[DFT (r2SCAN)] CoBa2F6 in I4/mmm, #139: formation enthalpy = -3.54 eV atom⁻¹
[DFT (r2SCAN)] ThSr2O4(101) in Pbam, #55: surface energy σ = 0.99 J m-2
[DFT (r2SCAN)] WVCsO6 in Ima2, #46: formation enthalpy = -2.48 eV atom⁻¹
[DFT (r2SCAN)] Nb7AgLi24O32 in R3m, #160: compression modulus = 101 GPa
[DFT (r2SCAN)] B2 CoTi: shear modulus = 90 GPa, Young's modulus = 226 GPa; vs expt.: shear modulus 54 GPa, Young's modulus 143 GPa
[DFT (r2SCAN)] BaSrAs3 in Pnna, (101) surface (remark: on (101), N next to Ba and Sr, H to As and Sr): r2SCAN activation energy for NH3 dissociation from the gas phase = 0.33 eV, dissociation barrier of adsorbed NH3 (r2SCAN) = 1.09 eV, NH3 dissociation TS energy (r2SCAN) = 0.334 eV, final-state energy for NH3 dissociation onto adjacent sites (r2SCAN) = -0.48 eV
[r2SCAN+rVV10] ZnCuSrAs2 in P3m1, #156, spin-unpolarized: compression modulus = 68 GPa
[G0W0 with spin-orbit coupling] SnHgTl2Te4 in I-42m, #121: calculated band-gap energy = 0.55 eV
[DFT (r2SCAN)] BaMgSiO4 in P63: density = 4.00 g/cm3, E_compound − E_competing phases = 22 meV atom⁻¹, cohesive energy = 5.99 eV atom⁻¹
[DFT (r2SCAN)] Ca16FeSi7O32 in P1: shear modulus = 55 GPa, Young's modulus = 141 GPa
[the study of a defect (r2SCAN, against HSE06's band edges)] Si2BAs in I-42d, #122, zinc at an interstitial site: defect formation energy (DFE) with E_F at the center of the band gap, under defect-favoring growth conditions = 3.61 eV, energy to form the interstitial from its elemental reservoir at a mid-gap Fermi level = 2.99 eV
[a search for surface states (r2SCAN)] GaGeO3 in P-31m, #162 (remark: may differ on a face or cut of like energy): calculated band gap narrowing due to unoccupied surface states = 0.10 eV, calculated band gap narrowing due to occupied surface states = 0.12 eV, calculated portion of the bandgap spanned by surface states = 0.22 eV
[r2SCAN+rVV10] Cr15Ta16O88S in R3m, #160: net magnetization = 0.00 μB/atom
[DFT (r2SCAN)] Mn4SrO8 in P21/c, #14: shear modulus = 59 GPa, Young's modulus = 146 GPa
[r2SCAN+U+rVV10] Mg4NiO4(OH)2 in R-3m: average volume per atom = 8.6 Å^3/atom
[r2SCAN, against HSE06's band edges] MgP2 in Pna21, #33, gallium-for-phosphorus substitution: donor energy level below the bottom of the conduction band = 1.56 eV, E_A − E_V = 1.47 eV, ionization energy of the deepest defect level, measured from the nearer band edge = 0.58 eV, defect luminescence band maximum = 1.22 eV, classical energy barrier to non-radiative capture at the defect = 1.48 eV
[DFT (r2SCAN)] TiCo4Ge3 in P4/mmm, (100) surface: surface energy σ = 1.24 J m-2
[DFT (r2SCAN)] Ni19Ge12 in C2, #5: shear modulus = 62 GPa, Young's modulus = 166 GPa
[DFT (r2SCAN)] Ba5Sb3 in P63/mcm, #193: calculated direct band gap = 0.44 eV, calculated band gap including spin-orbit coupling = 0.21 eV
[DFT (r2SCAN)] Pt3V2 in Immm, #71: compression modulus = 227 GPa
[MS2] ScNbNi6 in P63/mmc: net magnetization = 0.00 μB/atom
[r2SCAN+rVV10] SnPb7Te8 in Fm-3m, #225: degree of elongation of the equilibrium particle shape = 1, Wulff shape flatness = 1, dominant facet family's share of the equilibrium crystal shape (ECS) area = 49 %, mean specific surface energy of the Wulff polyhedron = 0.38 J m-2, E_form (5 nm NP) = -0.356 eV atom⁻¹, sphericity Ψ of the equilibrium particle shape = 0.928
[DFT (r2SCAN)] CuPt-ordered Ga0.5Al0.5As: shear modulus = 46 GPa, Young's modulus = 115 GPa
[r2SCANh] ordered BeGeSb0.125As0.375P1.5 in C2, #5: average volume per atom = 18.2 Å^3/atom